Formula	Space group	Case	Theory	Remark	Result	expt.
La4Lu2O9	No. 156	-	HSE06	-	average electron effective mass 1.71 mₑ	-
SnGe3	No. 166	-	r²SCAN	-	a 4.179 Å; length of lattice vector c 40.99 Å; density 5.409 g/cc; avg. NN distance r_NN 2.494 Å; minimum first-shell coordination distance d_min of Ge 2.456 Å; longest Ge–X distance (X = first-shell neighbor) 2.597 Å	-
V2Mo2SSe7	No. 156	-	HSE06	doubtful	theoretical band-gap energy 0.31 eV	-
Mg3ZrSc2Pd6	No. 71	-	PBEsol	-	ΔH_f -0.77 eV per atom	-
GaAl2P3	No. 44	at 2 GPa	HSE06	-	theoretical band-gap energy 2.25 eV	-
La2B2O4SeS	No. 8	-	HSE06	-	theoretical band-gap energy 3.71 eV	-
tin disulfide (SnS2)	No. 227	-	LDA	-	theoretical E_g (direct) 1.062 eV	SnS2 (P-3m1): smallest direct gap 2.88 eV (optical measurement)
Ca2BiSb2	No. 71	-2.4% biaxial strain in the (100) plane	PET-MAD-S 1.6 (machine-learned potential)	without LO-TO splitting	highest phonon wavenumber at q = 0 (without LO–TO splitting) 187 1/cm	-
Co2AsPO8	No. 2	-	PET-OMAD-S+D3(BJ) (machine-learned potential)	-	atomic volume 9.9 Å³ per atom	-
TiTaNb6	No. 38	on the lattice of TiTaW6	PBEsol	-	average DOS within approximately ±0.2 eV of the Fermi level 1.407 states/eV per atom	-
Bi2SnSe5	No. 1	-	rVV10	-	average electron effective mass 0.49 mₑ	-
Ir5Ni	No. 123	-	TM	-	atomic volume 13.5 Å³ per atom	-